{"compound": "silver aluminium oxide (AgAlO2)", "space_group": "Pna21", "method": "GW (G0W0 from r²SCAN)", "theoretical bandgap energy [eV]": 3.2, "expt.": "band gap = 2.83 eV"}
{"compound": "V5Se2S6", "space_group": "C2/m", "method": "HSE06", "theoretical bandgap energy [eV]": 0.7}